DFT results

Q: What does PBEsol give for Ti3MoN2 (Pc)?
A: The volume is 12 Å³/atom.

Task: estimate the PBEsol result for Sc2AgCuCl8 (#81).
Answer: volume 27 Å³/atom

Task: estimate the r2SCAN result for Zr2Au (#139).
Answer: volume 21 Å³/atom
In experiments on it, the volume is 20.52 Å³/atom (diffraction).

Q: What does LDA give for TaNbS2Se2 (P-6m2)?
A: The theoretical band gap is 0.0 eV.

Q: What does PBEsol give for B2 TaRu (#221)?
A: The density of states within about 0.2 eV of the Fermi level is 1.539 states/eV per atom and the mean Fermi velocity is 3.473 10⁵ m/s.

Task: estimate the r2SCAN+D3(BJ) result for SnSiO4 (#65) (+6.75% shear, axes [001] and [010]).
Answer: mean electron effective mass 0.30 m_e

Task: estimate the PBEsol result for Mn2SSe (#12) ([001] axis strained uniaxially by -0.8%) (remark: doubtful: the gap is so narrow that the bands may be inverted).
Answer: hole mass (harmonic mean over directions) 0.192 m_e

Task: estimate the PBE result for ScLuS3 (#167) (remark: doubtful).
Answer: mean electron effective mass 0.86 m_e

Q: What does r2SCAN give for Zn2SSe (#156) ([11-20] axis strained uniaxially by +3%)?
A: The volume is 21 Å³/atom.

Q: What does r2SCAN give for NbMoIr6 (#187)?
A: The volume is 15 Å³/atom.

Task: estimate the PBE+D3(BJ) result for HfSSe (#156) ([0001] axis strained uniaxially by +1.5%).
Answer: lattice constant a 3.653 Å, lattice constant c 6.014 Å, density 6.918 g/cm³, mean distance to the nearest neighbour 2.580 Å, shortest distance from Hf to its first shell of neighbours 2.535 Å and longest distance from Hf to its first shell of neighbours 2.670 Å

Q: What does PBEsol give for VTa2C3 (#164)?
A: The formation energy is -0.6 eV/atom.

Q: What does LDA give for 1T-VTe2?
A: The net magnetic moment is 0.0 μB/atom.

Task: estimate the r2SCAN result for alpha-PbO2-type GeO2.
Answer: hole mass (harmonic mean over directions) 0.951 m_e, shear modulus (Hill average) 148.7 GPa, Young's modulus (Hill average) 375.2 GPa, Poisson's ratio (Hill average) 0.262 and longitudinal speed of sound in a polycrystal 8.523 km/s
In the lab, GeO2 (amorphous, vitreous) shows a shear modulus of 18.1 GPa (298 K), a Young's modulus of 43.3 GPa (298 K) and a Poisson's ratio of 0.19 (77 K). In the lab, GeO2 (rutile, P42/mnm) shows a longitudinal speed of sound of 8.56 km/s (293 K, Hill average of single-crystal elastic constants, ultrasonic pulse).

Task: estimate the PBE result for NbMoO5 (#107).
Answer: density 3.452 g/cm³, mean distance to the nearest neighbour 1.876 Å, lattice constant a 5.256 Å, lattice constant c 9.364 Å and mean distance from the Nb site to its 5 nearest neighbours 1.938 Å

Q: What does revPBE give for a 2D form of NbS2 (strained +6% along both in-plane axes) (remark: without LO-TO splitting)?
A: The highest zone-center phonon frequency is 354 cm-1.